DFT results

Formula  Space group  System  Functional  Remark  Result  measured
AlGa3PN3  No. 6  +1.6% [100] uniaxial strain  r²SCAN  without LO-TO splitting  highest-frequency Γ mode without LO–TO splitting 626 cm-1  -
InPdTi4C2  No. 187  -  SCAN  -  mean atomic volume 13.9 Å³/atom  -
In3AgIrTi3  No. 174  -  LDA  -  formation energy from the elements -0.37 eV per atom  -
Be2ZnHgS4  P-42m  -1% biaxial strain in the (001) plane  GLLB-SC  -  calculated minimum vertical band gap 3.101 eV  -
HfO2  No. 137  strained +1.8% in shear between [001] and [110]  HSE  -  calculated E_g 6.35 eV  unstrained HfO2 (phase not stated): band gap = 5.68 eV (approximate value)
GaZnScCa  No. 216  -  MACE-MPA-0 (machine-learned potential)  -  polycrystalline longitudinal sound velocity 4.838 km/s; v_t (polycrystal) 2.879 km/s; Θ_D (elastic) 342.0 K  -
SrCO3  No. 160  -  GGA-PBEsol  -  calculated minimum vertical band gap 4.600 eV  -
CuAuCs4As2  No. 12  +0.75% [100] uniaxial strain  r²SCAN  doubtful  mean high-frequency relative permittivity 6.311; n_∞ (orientational average) 2.512  -
TiS  No. 194  -  LDA  -  lowest zone-center optical phonon frequency (negative if imaginary) 263.0 cm-1  -
AgLuMg2  No. 216  cell parameters taken from Mg2LaAg  LDA  -  D(E) averaged from about 0.2 eV below to about 0.2 eV above E_F 0.711 states/eV per atom; ⟨v_F⟩ 5.185 10⁵ m/s  -
Au3Nb  No. 123  -  HISS  -  mean atomic volume 17.3 Å³/atom  -
InTa3  No. 123  (100)-plane biaxial strain: +1.2%  r²SCAN  -  calculated E_g 0.00 eV  -
InCu2Au3  No. 187  -  PET-OMat-S (machine-learned potential)  -  mean atomic volume 17.0 Å³/atom  -
ZnNi4Sb  No. 12  -  MACE-MPA-0 (machine-learned potential)  without LO-TO splitting  highest-frequency Γ mode without LO–TO splitting 220 cm-1  -
Ti4ZnInO2  P-6m2  -  HSE  without LO-TO splitting  highest-frequency Γ mode without LO–TO splitting 474 cm-1  -
GeI2  No. 166  -  LDA  -  mean atomic volume 33.9 Å³/atom  GeI2 (P-6m2): volume = 32.94 Å³/atom (diffraction)
Na2MgZnB2N4  C222  -  TM  -  CBM effective mass 0.44 mₑ  -
thortveitite (Sc2Si2O7)  -  external pressure of 6 GPa  HSE  -  calculated E_g 6.53 eV  -
InKS  No. 11  (001)-plane biaxial strain: +1%  r²SCAN  -  longest In–X distance (X = first-shell neighbor) 2.901 Å; strain perpendicular to the (001) plane -0.643 %  -
B2Al4N5As  No. 156  -  PET-OMAD-S (machine-learned potential)  doubtful: the cell is unstable against strain in DFT  single-crystal elastic constant C11 293.1 GPa; single-crystal elastic constant C12 141.6 GPa; single-crystal elastic constant C13 -0.67 GPa; single-crystal elastic constant C33 -2.78 GPa; single-crystal elastic constant C44 -4.54 GPa  -
HfMgN2  No. 166  external pressure of 5 GPa  SCAN0  -  calculated minimum vertical band gap 4.530 eV  -
TiZr2S3Se3  P3m1  -  GGA-PBEsol  doubtful: it includes the strain energy of another functional's geometry  formation energy from the elements -1.42 eV per atom  -
C40 TaGe2  -  strained +1.5% in shear between [0001] and [1-100]  GGA-PBEsol  -  lowest zone-center optical phonon frequency (negative if imaginary) 71.61 cm-1  -
SnBaS3  No. 167  -  PET-OMat-S (machine-learned potential)  -  mean atomic volume 26.1 Å³/atom  -
TiTa2Mo  Fm-3m  -  BEEF-vdW  -  lowest zone-center optical phonon frequency (negative if imaginary) 111.1 cm-1  -
Re2PbO6  No. 162  -  GGA-PBEsol  -  D(E) averaged from about 0.2 eV below to about 0.2 eV above E_F 0.533 states/eV per atom; spin polarization around the Fermi energy -41.37 %; largest local spin magnetic moment μ_spin 0.484 Bohr magnetons  -
Ta2ZrTiN4  P3m1  -  vdW-DF3-opt2  -  D(E) averaged from about 0.2 eV below to about 0.2 eV above E_F 0.363 states/eV per atom  -
Sn2CdTe2Se  No. 5  -  HISS+SOC  -  calculated E_g 0.00 eV  -
PbLaSbO6  No. 149  external pressure of 15 GPa  r²SCAN  -  lattice parameter along the a axis 5.387 Å; c-axis lattice parameter 4.822 Å; theoretical density 7.725 g cm⁻³; mean nearest-neighbour distance 2.026 Å; shortest bond length from Pb to its first coordination sphere 2.126 Å; longest Pb–X distance (X = first-shell neighbor) 2.126 Å  -
Sc3Te  No. 63  cell parameters taken from Sc3Se  r²SCAN  -  calculated E_g 0.00 eV  -
CuAg5  No. 164  -  HSE  -  formation energy from the elements 0.04 eV per atom  -
CaZn3O4  P-43m  -  rigid-ion Morse (force field)  -  lowest zone-center optical phonon frequency (negative if imaginary) 154.2 cm-1  -